Calculated properties

With r2SCAN+rVV10, we obtain for ZnSnSeTe (space group P63mc) (remark: without LO-TO splitting) a top zone-centre optical mode of 229 cm⁻¹.
With BEEF-vdW, we obtain for CdI2-type silicon(IV) sulfide (+1.5% biaxial strain in the (0001) plane) (remark: without LO-TO splitting) a top zone-centre optical mode of 547 cm⁻¹. In experiments on unstrained SiS2 (bulk chain structure of edge-sharing tetrahedra, Ibam), the highest zone-centre phonon is 630 cm⁻¹ (Raman).
With PBEsol, we obtain for Ga3InP3Sb (space group P3m1) (-1.6% biaxial strain in the (11-20) plane) (remark: without LO-TO splitting) a top zone-centre optical mode of 377 cm⁻¹.
Calculations on hcp Ir (space group P63/mmc) with r2SCAN (remark: without LO-TO splitting) yield a top zone-centre optical mode of 199 cm⁻¹.
Calculations on Ti2Sn2Te3SSe4 (space group P1) (+3.6% shear strain between [010] and [001]) with PBEsol (remark: without LO-TO splitting) yield a top zone-centre optical mode of 407 cm⁻¹.
Calculations on Al2Ga3AsSb4 (space group R3m) with PBEsol (remark: without LO-TO splitting) yield a top zone-centre optical mode of 326 cm⁻¹.
Calculations on PtNb4 (space group Fmmm) with PBEsol (remark: without LO-TO splitting) yield a top zone-centre optical mode of 213 cm⁻¹.
With r2SCAN, we obtain for ordered Cd0.75Zn0.25S (space group R3m) (remark: without LO-TO splitting) a top zone-centre optical mode of 327 cm⁻¹.
With PBEsol, we obtain for Cu4PdHf (space group F-43m) (remark: without LO-TO splitting) a top zone-centre optical mode of 360 cm⁻¹.
Calculations on CdSnZn2Te4 (space group I-4) (-1.5% uniaxial strain along [001]) with r2SCAN (remark: without LO-TO splitting) yield a top zone-centre optical mode of 171 cm⁻¹.
With r2SCAN, we obtain for Sn3CdZnO8 (space group Cm) (+1.5% uniaxial strain along [010]) (remark: without LO-TO splitting) a top zone-centre optical mode of 667 cm⁻¹.
With PET-OMat-S (machine-learned potential), we obtain for ScIn5N6 (space group P31m) (remark: without LO-TO splitting) a top zone-centre optical mode of 567 cm⁻¹.
With PBEsol, we obtain for SnIn5Sb3Te (space group P1) (-1.2% uniaxial strain along [010]) (remark: without LO-TO splitting) a top zone-centre optical mode of 188 cm⁻¹.
Calculations on silver thioaluminate (space group P3m1) (+1.5% biaxial strain in the (0001) plane) with PBEsol (remark: without LO-TO splitting) yield a top zone-centre optical mode of 431 cm⁻¹.
With r2SCAN, we obtain for Nb2ZrC2 (space group Immm) (remark: without LO-TO splitting) a top zone-centre optical mode of 612 cm⁻¹.
With r2SCAN+D3(BJ), we obtain for SnAl2ZnN4 (space group I-4) (remark: without LO-TO splitting) a top zone-centre optical mode of 725 cm⁻¹.